GGA-PBEsol run on Hf2Si2PI [P4mm], uniaxial [001] strain of +1% finished: volume per atom = 18.8 Å³ per atom
r²SCAN run on BiSbSTe2, free-standing 2D crystal, ε_biax = +4.5% in plane (remark: without LO-TO splitting) finished: highest phonon wavenumber at q = 0 (without LO–TO splitting) = 213 cm^-1
LDA run on ordered W0.75Mo0.25SeTe [Pm], uniaxial [100] strain of +1.2% finished: CBM effective mass = 0.52 m₀
GGA-PBE run on V2FeNi3Ga2 [Pn-3m] finished: magnetization M = 0.00 μ_B/atom
LAK run on SiP, free-standing 2D crystal, ε_biax = +2% in plane finished: ionization potential (IP) = 6.01 eV
PBE+D3(BJ) run on ordered Cd0.5Zn0.5Se [P3m1] finished: lowest zone-centre optic mode frequency (negative when imaginary) = 37.49 cm^-1
GFN1-xTB (tight binding) run on TiO2 [Pnma] (remark: doubtful: it relaxed to a cell whose proportions differ from the given one's by over 8%) finished: volume per atom = 14.8 Å³ per atom [experimental value: TiO2 (P42/mnm): volume = 10.41 Å³/atom (diffraction)]
HSE06@PBE run on h-BN [P6_3/mmc], -3% axial strain along [1-100] at fixed cross-section (remark: doubtful: the cell may not be fully relaxed) finished: calculated lowest direct band-gap energy E_dir = 4.973 eV [experimental value: BN (hexagonal (layered), P63/mmc): smallest direct gap = 6.42 eV (film, 300 K, photocurrent excitation spectroscopy)]
PET-OMat-S (machine-learned potential) run on PdCo2 [P-3m1], uniaxial [0001] strain of -1.5% finished: volume per atom = 12.5 Å³ per atom
GGA-PBEsol run on CuPtCoRu [P4mm] (remark: doubtful) finished: magnetization M = 0.09 μ_B/atom
GFN1-xTB (tight binding) run on ordered In0.75Al0.25N [P3m1] finished: polycrystalline shear modulus in the Voigt-Reuss-Hill approximation = 30.14 GPa, VRH Young's modulus = 80.38 GPa, C11 = 123.7 GPa, C12 = 59.26 GPa, C13 = 55.21 GPa, C33 = 137.4 GPa
SCAN run on TaTiPb2O6 [P4/mmm], uniaxial [110] strain of -0.8% (remark: doubtful) finished: magnetization M = 0.07 μ_B/atom
GGA-PBEsol run on HfZrN2 [P4/mmm], -0.8% biaxial strain in the (001) plane finished: volume per atom = 11.4 Å³ per atom
PET-OMAD-S (machine-learned potential) run on NaCl-type LaSe finished: B_0 = 86 GPa [experimental value: bulk modulus = 74 GPa]
AM05 run on Pd finished: C44 = 81.99 GPa [experimental value: C44 = 71.7 GPa (single crystal, 300 K, adiabatic)]
GGA-PBE run on Ti2WZrO8 [Pmmm] (remark: doubtful) finished: density of states within about 0.4 eV of the Fermi energy = 0.474 states/eV per atom
PET-OMat-S (machine-learned potential) run on CrVO4-type PVO4, uniaxial [100] strain of -1.2% (remark: not the ground state) finished: E_strain = 1.082 meV per atom, uniaxial stress σ (positive in tension) = -2.551 GPa
LDA run on NbHfN2 [P-6m2], at 10 gigapascals finished: density of states within about 0.2 eV of the Fermi energy = 0.322 states/eV per atom, mean magnitude of the group velocity on the Fermi surface = 4.877 10⁵ m/s
GGA-PBEsol run on Hf3N2O3 [Cmcm] finished: D_calc = 9.279 g/cm^3, mean nearest-neighbour distance = 2.076 Å, lattice parameter a = 4.014 Å, average distance from the Hf site to its 6 nearest neighbors = 2.123 Å
r²SCAN run on Al2Cu5Pt [R-3m] finished: D_calc = 9.352 g/cm^3, mean nearest-neighbour distance = 2.474 Å, lattice parameter a = 4.142 Å, cell parameter along the c axis = 20.32 Å, average distance from the Pt site to its 14 nearest neighbors = 2.720 Å
LAK run on ordered Hf0.75Ti0.25S0.25Se1.75, free-standing 2D crystal, ε_biax = +4% in plane finished: EA = 5.32 eV
GGA-PBEsol run on TiTa2C3 [C2/m], uniaxial [100] strain of -1.5% finished: density of states within about 0.4 eV of the Fermi energy = 0.297 states/eV per atom, E_strain = 4.666 meV per atom, uniaxial stress σ (positive in tension) = -9.649 GPa
revTPSS run on ordered TlGaS1.5Se0.5 [P3m1] (remark: doubtful: it includes the strain energy of another functional's geometry) finished: ΔH_f = -0.30 eV per atom
LDA run on Nb3Co3Ge2Si [P-62m] (remark: doubtful) finished: magnetization M = 0.00 μ_B/atom
MACE-MPA-0+D3(BJ) (machine-learned potential) run on wurtzite GaAs [P63mc], -0.75% uniaxial strain along [0001] finished: volume per atom = 22.8 Å³ per atom [experimental value: unstrained GaAs (F-43m): volume = 22.59 Å³/atom (diffraction)]
rev-vdW-DF2 run on B2 LaZn finished: volume per atom = 26.0 Å³ per atom [experimental value: volume = 26.37 Å³/atom (diffraction)]
GGA-PBEsol run on ordered In0.5Ga0.5N [Pmc2_1], +1.5% axial strain along [010] at fixed cross-section finished: E_strain = 2.365 meV per atom, uniaxial stress σ (positive in tension) = 3.988 GPa
GGA-PBEsol run on Cu3Al2 [R-3m], using the Co2Cu3 cell parameters finished: density of states within about 0.2 eV of the Fermi energy = 0.273 states/eV per atom
HSEsol run on B1 InN, using the ScN cell parameters finished: calculated E_gap = 2.03 eV [experimental value: unstrained InN (phase not stated): band gap = 0.7 eV (typical value)]
PBE+D3(BJ) run on ordered W0.75Mo0.25S1.5Se0.5 [P3m1], uniaxial [11-20] strain of -1.5% (remark: doubtful) finished: CBM effective mass = 0.55 m₀
GGA-PBEsol run on Sr4SeS3 [Pm-3m] finished: volume per atom = 27.5 Å³ per atom
PET-OMat-S (machine-learned potential) run on Pb2Ge2Se3Te3 [Cm], +4.5% uniaxial strain along [010], other dimensions held finished: E_strain = 11.43 meV per atom, uniaxial stress σ (positive in tension) = 2.704 GPa